Simulation summary

crystal, space group, system, theory, result, expt.
CuZn2RhO4, R-3m, temperature: 300, Boltzmann equation in r2SCAN, "average lattice thermal conductivity at room temperature (r2SCAN) 29.2 W m-1 K-1; minimum over directions of the lattice thermal conductivity κ_l at room temperature from r2SCAN Boltzmann transport 19.15 W m-1 K-1; ratio of maximum to minimum directional lattice thermal conductivity at room temperature from the Boltzmann transport equation with the r2SCAN functional 1.78; mean fractional phonon linewidth at room temperature from r²SCAN Boltzmann transport calculations 0.6 %; off-diagonal fraction κ_OD/κ_L at room temperature (BTE, r2SCAN) 1 %", -
K3NaMgCl6, R-3c, temperature: 300, Boltzmann equation in r2SCAN, "average lattice thermal conductivity at room temperature (r2SCAN) 0.76 W m-1 K-1; minimum over directions of the lattice thermal conductivity κ_l at room temperature from r2SCAN Boltzmann transport 0.70 W m-1 K-1; ratio of maximum to minimum directional lattice thermal conductivity at room temperature from the Boltzmann transport equation with the r2SCAN functional 1.26; mean fractional phonon linewidth at room temperature from r²SCAN Boltzmann transport calculations 5.9 %; off-diagonal fraction κ_OD/κ_L at room temperature (BTE, r2SCAN) 33 %", -
KLi2PS4, I-42m, temperature: 300, Boltzmann equation in r2SCAN, "average lattice thermal conductivity at room temperature (r2SCAN) 2.97 W m-1 K-1; minimum over directions of the lattice thermal conductivity κ_l at room temperature from r2SCAN Boltzmann transport 2.27 W m-1 K-1; ratio of maximum to minimum directional lattice thermal conductivity at room temperature from the Boltzmann transport equation with the r2SCAN functional 1.46; mean fractional phonon linewidth at room temperature from r²SCAN Boltzmann transport calculations 2.8 %; off-diagonal fraction κ_OD/κ_L at room temperature (BTE, r2SCAN) 7 %", -
layered LiCoO2, -, -, Boltzmann equation in r2SCAN+U, average lattice thermal conductivity at room temperature (r2SCAN) 30.31 W m-1 K-1, "thermal conductivity 4 W/(m K) (polycrystal, 280 K, steady-state)"
NbBO4, I41/amd, temperature: 300, Boltzmann equation in r2SCAN, average lattice thermal conductivity at room temperature (r2SCAN) 38.3 W m-1 K-1, -
MoN2, P63/mmc, temperature: 300, Boltzmann equation in r2SCAN, "average lattice thermal conductivity at room temperature (r2SCAN) 129.2 W m-1 K-1; minimum over directions of the lattice thermal conductivity κ_l at room temperature from r2SCAN Boltzmann transport 124.90 W m-1 K-1; ratio of maximum to minimum directional lattice thermal conductivity at room temperature from the Boltzmann transport equation with the r2SCAN functional 1.10; mean fractional phonon linewidth at room temperature from r²SCAN Boltzmann transport calculations 0.2 %; off-diagonal fraction κ_OD/κ_L at room temperature (BTE, r2SCAN) 0.0 %", -
LuYSc2O6, Pmn21, temperature: 300, Boltzmann equation in r2SCAN, average lattice thermal conductivity at room temperature (r2SCAN) 2.49 W m-1 K-1, -
Li2B2Se5, Cmcm, temperature: 300, Boltzmann equation in r2SCAN, average lattice thermal conductivity at room temperature (r2SCAN) 1.26 W m-1 K-1, -
YbTh(PO4)2, Pc, temperature: 300, Boltzmann equation in r2SCAN, "average lattice thermal conductivity at room temperature (r2SCAN) 2.27 W m-1 K-1; minimum over directions of the lattice thermal conductivity κ_l at room temperature from r2SCAN Boltzmann transport 1.87 W m-1 K-1; ratio of maximum to minimum directional lattice thermal conductivity at room temperature from the Boltzmann transport equation with the r2SCAN functional 1.44; average frequency-normalised phonon broadening at room temperature at the r2SCAN level 2.2 %; off-diagonal fraction κ_OD/κ_L at room temperature (BTE, r2SCAN) 13 %", -
LiBeVO4, Cmcm, temperature: 300, Boltzmann equation in r2SCAN, "average lattice thermal conductivity at room temperature (r2SCAN) 7.2 W m-1 K-1; minimum over directions of the lattice thermal conductivity κ_l at room temperature from r2SCAN Boltzmann transport 3.05 W m-1 K-1; ratio of maximum to minimum directional lattice thermal conductivity at room temperature from the Boltzmann transport equation with the r2SCAN functional 4.93; mean fractional phonon linewidth at room temperature from r²SCAN Boltzmann transport calculations 6.4 %; off-diagonal fraction κ_OD/κ_L at room temperature (BTE, r2SCAN) 7 %", -
RaTe2O5, P212121, temperature: 300, Boltzmann equation in r2SCAN, "average lattice thermal conductivity at room temperature (r2SCAN) 0.77 W m-1 K-1; minimum over directions of the lattice thermal conductivity κ_l at room temperature from r2SCAN Boltzmann transport 0.53 W m-1 K-1; ratio of maximum to minimum directional lattice thermal conductivity at room temperature from the Boltzmann transport equation with the r2SCAN functional 1.70; mean fractional phonon linewidth at room temperature from r²SCAN Boltzmann transport calculations 5.0 %; off-diagonal fraction κ_OD/κ_L at room temperature (BTE, r2SCAN) 36 %", -
Th2CO2, P-3m1, temperature: 300, Boltzmann equation in r2SCAN, "average lattice thermal conductivity at room temperature (r2SCAN) 6.66 W m-1 K-1; minimum over directions of the lattice thermal conductivity κ_l at room temperature from r2SCAN Boltzmann transport 6.59 W m-1 K-1; ratio of maximum to minimum directional lattice thermal conductivity at room temperature from the Boltzmann transport equation with the r2SCAN functional 1.02; average frequency-normalised phonon broadening at room temperature at the r2SCAN level 2.5 %; off-diagonal fraction κ_OD/κ_L at room temperature (BTE, r2SCAN) 4 %", -